Simulation summary

* gamma-TiCu, (100)-plane biaxial strain: +1%: EAM (force field) cell volume per atom 14.9 Å^3/atom [experiment: unstrained TiCu (P4/nmm): volume = 14.22 Å³/atom (diffraction)]
* Sr₂MnAlO₆ (space group #123): SevenNet-l3i5 (machine-learned potential) Hill shear modulus 73.00 GPa, aggregate Young's modulus Y (VRH) 186.5 GPa, elastic constant C11 231.9 GPa, elastic constant C12 101.3 GPa, elastic constant C13 93.87 GPa, elastic constant C33 215.7 GPa
* CSi₅ (space group #44): DFT (PBEsol) cell volume per atom 16.3 Å^3/atom
* TiVS₂Se₂ (space group #156): PBE+D3(BJ) theoretical VBM–CBM gap 0.00 eV
* PdPtTe₂ (space group #47), +3% uniaxial strain parallel to [001]: DFT (PBEsol) cell volume per atom 26.4 Å^3/atom
* MgGeO₃ (magnesium metagermanate) (space group #12): MACE-MPA-0 (machine-learned potential) Hill shear modulus 67.98 GPa, aggregate Young's modulus Y (VRH) 171.6 GPa, isotropic Poisson ratio (VRH) 0.262, polycrystalline longitudinal sound velocity 7.046 km/s, polycrystalline transverse sound velocity 4.001 km/s, ΘD (elastic) 589.6 K [experiment: MgGeO3 (ilmenite structure, R-3): longitudinal speed of sound = 7.97 km/s (polycrystal), transverse speed of sound = 4.21 km/s (polycrystal)]
* Ba₂CrSO₆ (space group #139): r2SCAN meta-GGA net magnetic moment μ 0.40 μB/atom
* NiAs-type PtSb: DFT (PBE) mean density of states in a window of roughly ±0.2 eV centred on EF 0.477 states/eV per atom, mean Fermi velocity ⟨vF⟩ 7.470 10⁵ m/s, free-carrier plasma energy averaged over all directions 6.403 eV, ab-plane unscreened plasma frequency 6.521 eV, free-carrier plasma energy in the c direction 6.159 eV, direction-averaged resistivity scaling figure of merit (ρ0λ) 10.57 10⁻¹⁶ Ω m²